r2SCAN+rVV10 gives ordered In₀.₂₅Ga₀.₇₅Sb (100) (space group P-43m) a surface energy of 0.77 J/m2.

r2SCAN, with independent particles predicts that Li2Cu2ScTe4 (space group P-3m1) (gap: HSE06, wavelength: 248, period: 100, width: 30, height: 150) has a film's refractive index n at 248 nm of 2.50 and a film's extinction coefficient k at 248 nm of 2.12.

Boltzmann equation in r2SCAN predicts that Cs₄TlPb₂BiO₆ (space group R3m) has a mean width of the phonons, as a share of their frequency, at 300 K by the Boltzmann equation in r2SCAN of 51.96 %.

PBEsol predicts that SmPd₅Ag₂ (space group I4/mmm) has a phonon-limited resistivity at 300 K of 10.3 μΩ cm.

r2SCAN+U gives La₂NiTiO₆ (space group P2₁/m) a bulk modulus of 164 GPa.

r2SCAN gives HgNbO₂ (space group P-6m2) a volume of 14.8 Å³/atom.

r2SCAN gives BaLa₂Hf(BO₃)₄ (01-1) (space group P-1) an ionization energy of 6.13 eV.

r2SCAN gives Sc₄TiGe₂Nb₂N₁₀ (space group P-3m1) a density of 5.46 g/cm³, an energy above competing phases of 73 meV/atom, a cohesive energy of 6.12 eV/atom and a states at Fermi level of 0.24 per eV per atom.

G0W0 with spin-orbit coupling gives PtSiS (space group P213) a calculated band gap of 1.94 eV.

the Bethe-Salpeter equation for an X-ray absorption spectrum (on r2SCAN's bands) gives ClO₃F (space group R3m) a cross-section at the first peak of the F K edge by the Bethe-Salpeter equation of 3.74 Mb.

HSE06 predicts that Rb₄KTlCd₂Ga₂Se₈ (space group P2₁) has a calculated band gap of 2.60 eV.

r2SCAN gives ruthenium tetraphosphide (space group P4₁2₁2) a calculated band gap of 1.02 eV. Experimentally, RuP4 (r, CdP4 type, P21/c) has a band gap of 0.38 eV (powder, 300 to 500 K, thermal gap, twice the resistivity activation energy, resistivity vs temperature).

r2SCAN+rVV10 gives ordered GeSe₀.₅S₀.₅ (space group R3m) a shear modulus of 22 GPa and a Young's modulus of 55 GPa.

r2SCAN gives ilmenite-type sodium niobium oxide a volume of 12.8 Å³/atom. Measurements on NaNbO3 (R-3) find a volume of 12.83 Å³/atom (diffraction).

r2SCAN gives CuAl₃SiAs₄Te (space group P1) an electronic permittivity by r2SCAN of 10.11.

HSE06 gives ordered Hf₀.₇₅Zr₀.₂₅O₂ (space group I-42m) a calculated band gap of 6.15 eV.

r2SCAN+rVV10 gives NaIn5Te6 (space group P-3m1) a shear modulus of 19 GPa and a Young's modulus of 51 GPa.

HSE06 predicts that caesium dithionate (space group P6₃mc) has a calculated least direct gap of 7.05 eV and a calculated band gap with spin-orbit coupling of 7.05 eV.

r2SCAN gives In₂Sn₂Te₃ (space group R-3m) a root-mean-square Fermi velocity of 4.79 10⁵ m/s, a plasma frequency along a of 1.19 eV, a plasma frequency along b of 1.19 eV and a plasma frequency along c of 1.14 eV.

AMSET (on r2SCAN's bands) predicts that germanium(II) sulfide (space group R-3m) (wavelength: 670, thickness: 2500, diameter: 30, bias: 5, gap: HSE06, bands: semilocal, shift: 0.5) (remark: with an input set by hand) has a mobility of electrons in the photodiode of 133.0 cm²/(V s) and a mobility of holes in the photodiode of 67.3 cm²/(V s).

revTPSS gives Sr₃AuSi₃ (space group C2/m) a net magnetic moment of 0.00 μB/atom.

r2SCAN predicts that the (013) surface of RuIr2ZnGa2Ge2 (space group Pnna) has a surface energy of 1.51 J/m2.

r2SCAN+U with independent particles and r2SCAN+U's gap, where absorption reaches 1 per μm gives WMo₂O₆ (space group P-31m) (remark: by direct transitions alone, 0.16 eV above the indirect gap) a photon energy at which absorption reaches 1 per μm of 2.03 eV.

r2SCAN+rVV10 predicts that InIrS3 (space group I41/amd) has a formation energy of -0.62 eV/atom.